| Crystal | Space group | System | Functional | Remark | Atomic volume [Å3/atom] | measured |
|---|---|---|---|---|---|---|
| MgV2S6 | C2/m | - | PET-OMAD-S (machine-learned potential) | - | 22.4 | - |
| ordered In0.25Ga0.75P0.5Sb0.5 | Amm2 | - | HSE06 | - | 25.8 | - |
| CdZn5O6 | P31m | - | PET-MAD-S 1.6+D3(BJ) (machine-learned potential) | - | 12.3 | - |
| Tl2PBi | I-42d | - | PBEsol | - | 33.1 | - |
| V3C2Si | P63/mmc | - | r2SCAN+SOC | - | 10.5 | - |
| TePCl | P3m1 | - | PBEsol+D3 | - | 24.1 | - |
| K2Li2ThS4 | C2/m | - | r²SCAN | - | 24.4 | - |
| AlB2-type yttrium diboride | - | - | r²SCAN | - | 12.1 | volume 11.98 Å³/atom (diffraction) |
| Ba2IrCu | R3m | +0.75% biaxial strain in the (0001) plane | r²SCAN | - | 35.8 | - |
| Cu2ZrS3 | C2/m | - | SG4 | - | 18.0 | - |
| Sn2TaS3Te3 | P3m1 | - | optB88-vdW | - | 26.9 | - |
| TiZnBi | I4/mmm | - | r²SCAN | - | 20.4 | - |
| InAl2NAs2 | P3m1 | +3% biaxial strain in the (0001) plane | vdW-DF3-opt2 | - | 21.4 | - |
| Mg2V2IBr7 | Cm | - | BEEF-vdW | not the ground state | 29.7 | - |
| Pb2Sn2TeSSe2 | Pm | - | r²SCAN | - | 29.9 | - |
| EuAgSF | P4/nmm | - | HSE12s | - | 19.0 | - |